Task: estimate the r²SCAN result for Y₂Ti₄O₁₁ (yttrium titanium oxide) [C2/c, no. 15] (remark: without LO-TO splitting).
Answer: highest zone-center phonon 827 cm-1

Q: What does r²SCAN give for U₂RhC₂ (uranium rhodium carbide) [I4/mmm, no. 139] (remark: without LO-TO splitting)?
A: The highest zone-center phonon is 598 cm-1.

Q: What does r2SCAN+rVV10 give for ZrSnS3 [Pnma] (remark: without LO-TO splitting)?
A: The highest zone-center phonon is 337 cm-1.
When it is measured, the highest zone-centre phonon is 331.5 cm⁻¹ (single crystal, 5 K, Raman).

Q: What does r²SCAN give for MgZn₂IrO₆ (magnesium zinc iridium oxide) [R3, no. 146] (remark: without LO-TO splitting)?
A: The highest zone-center phonon is 731 cm-1.

Q: What does r²SCAN give for AgCuSn₂S₄ (silver copper tin sulfide) [Fmm2, no. 42] (remark: has imaginary modes; without LO-TO splitting)?
A: The highest zone-center phonon is 282 cm-1.

Q: What does r²SCAN give for Ca₂PdO₄ (calcium palladium oxide) [Pbam, no. 55] (remark: without LO-TO splitting)?
A: The highest zone-center phonon is 594 cm-1.

Q: What does r²SCAN give for F₃ISn₂ [Cmcm, no. 63] (remark: has imaginary modes; without LO-TO splitting)?
A: The highest zone-center phonon is 385 cm-1.

Q: What does r²SCAN give for LiV₃O₈ (lithium vanadium oxide) [P2₁/m, no. 11] (remark: has imaginary modes; without LO-TO splitting)?
A: The highest zone-center phonon is 1063 cm-1.

Task: estimate the r²SCAN result for CaPdF₅ (calcium palladium fluoride) [Immm, no. 71] (remark: has imaginary modes; without LO-TO splitting).
Answer: highest zone-center phonon 586 cm-1

Q: What does r2SCAN+U give for Fe2VO3(PO4) [Cm] (remark: has imaginary modes; without LO-TO splitting)?
A: The highest zone-center phonon is 1037 cm-1.

Q: What does r²SCAN give for YAg₃F₆ (yttrium silver fluoride) [R3̄c, no. 167] (remark: has imaginary modes; without LO-TO splitting)?
A: The highest zone-center phonon is 489 cm-1.

Task: estimate the r²SCAN result for BaCuFO₄P [P2₁2₁2₁, no. 19] (remark: without LO-TO splitting).
Answer: highest zone-center phonon 1119 cm-1

Q: What does r²SCAN give for Ca₅Ga₆O₁₄ (calcium gallium oxide) [Cmc2₁, no. 36] (remark: without LO-TO splitting)?
A: The highest zone-center phonon is 786 cm-1.

Task: estimate the r2SCAN+U result for Ba₂MnTaO₆ (barium manganese tantalum oxide) [I4/mmm, no. 139] (remark: without LO-TO splitting).
Answer: highest zone-center phonon 802 cm-1

Q: What does r²SCAN give for Be₃ClLi₄O₁₂P₃ sodalite (remark: without LO-TO splitting)?
A: The highest zone-center phonon is 1158 cm-1.

Q: What does r²SCAN give for Ag2ZnScF7 [Imm2] (remark: has imaginary modes; without LO-TO splitting)?
A: The highest zone-center phonon is 552 cm-1.